First-principles data

Sr$_2$AsI [No. 166], +3% uniaxial strain along [1-100] / HSE06 / calculated direct band gap: 2.297 eV / E$_{strain}$: 4.935 meV atom⁻¹ / σ (uniaxial, tension positive): 1.457 GPa
SnSiO4 [I-4], at 7.5 GPa / PBEsol / volume per atom: 12.5 Å3/atom
SrFeCoSi$_2$ [No. 119], +0.75% biaxial strain in the (001) plane / r2SCAN / volume per atom: 16.9 Å3/atom
NaLiMgSe$_2$ [No. 119] / vdW-DF-cx / electron effective mass m*: 0.21 m_0
Hg$_3$GeSe$_4$ [No. 5] / HSE06+D3(BJ) / E$_f$: -0.19 eV/atom
VMoCu$_2$Al$_2$ [No. 99] / PBEsol / average DOS within approximately ±0.4 eV of the Fermi level: 0.505 states/eV per atom / maximum zone-centre vibrational frequency of the computational cell: 330.0 cm⁻¹ / excess enthalpy over a mechanical mixture of P4/nmm VCuAl and P4/nmm MoCuAl: -5.541 meV atom⁻¹
SrCa$_2$S$_3$ [No. 164] / r2SCAN / E$_f$: -2.47 eV/atom
Ti$_3$Mo$_2$ [No. 166] / HISS (remark: without LO-TO splitting) / top zone-centre optical mode: 278 cm⁻¹
BiRhCl6 [C2] / HSE06+D3(BJ) / E$_f$: -0.98 eV/atom
Y$_2$ZnIn [No. 123], -2.4% uniaxial strain along [001] / r2SCAN (remark: without LO-TO splitting) / top zone-centre optical mode: 163 cm⁻¹
hexagonal molybdenum phosphide / r2SCAN (remark: without LO-TO splitting) / top zone-centre optical mode: 409 cm⁻¹; vs lab value: highest zone-centre phonon 409 cm⁻¹ (single crystal, Raman at room temperature)
lutetium oxysulfide [No. 164] / HSE06+BSE / n$_{BSE}$(589 nm): 2.317
AlB2N3 [Imm2], -1% biaxial strain in the (010) plane / optB88-vdW / E$_{strain}$: 3.139 meV atom⁻¹ / half-trace of the in-plane stress tensor (compression negative): -6.891 GPa
CoAlCu [No. 107] / PBEsol / density: 7.183 g cm⁻³ / mean nearest-neighbour distance: 2.429 Å / unit-cell parameter a: 2.833 Å / lattice constant c: 8.607 Å / mean distance d$_{avg}$ of the 12 nearest atoms from the Al site: 2.580 Å
Co$_2$Fe$_3$ [No. 12], +1.2% biaxial strain in the (001) plane / r2SCAN / maximum first-shell Fe–neighbour separation r$_{max}$: 2.506 Å / relative change in the (001) interplanar spacing: -0.635 %
CuInSiS$_4$ [No. 82], -1% biaxial strain in the (001) plane / PBEsol (remark: without LO-TO splitting) / top zone-centre optical mode: 514 cm⁻¹
Ga$_2$GeSe [No. 122] / r²SCAN+D3(BJ) / calculated bandgap: 0.93 eV
Y$_2$SnGe [No. 6] / SG4 / average DOS within approximately ±0.4 eV of the Fermi level: 0.522 states/eV per atom / excess enthalpy over a mechanical mixture of Cmcm YSn and Cmcm YGe: 28.11 meV atom⁻¹
Zr2TiNb6 [Fmmm], at 9 GPa / vdW-DF3-opt2 / average DOS within approximately ±0.2 eV of the Fermi level: 1.578 states/eV per atom
ScAu$_5$ [No. 123], on the lattice of YAu5 / vdW-DF / average DOS within approximately ±0.2 eV of the Fermi level: 0.425 states/eV per atom
Pb$_4$SnS$_3$Se$_2$ [No. 44] / PBEsol (remark: doubtful: the gap is so narrow that the bands may be crossed or inverted) / calculated bandgap: 0.03 eV
V$_4$GaSi [No. 123] / SevenNet-l3i5 (machine-learned potential) / E$_f$: -0.30 eV/atom
Mg$_2$NiN$_2$ [No. 12], +3% biaxial strain in the (001) plane / HSE06 (remark: doubtful) / calculated direct band gap: 1.176 eV
Mg5CdIr4Ag2 [I4/mmm] / r2SCAN / density: 10.54 g cm⁻³ / mean nearest-neighbour distance: 2.696 Å / unit-cell parameter a: 4.538 Å / lattice constant c: 18.64 Å / mean bond length at the Mg site for 14-fold coordination: 2.937 Å / mean bond length at the Cd site for 14-fold coordination: 2.918 Å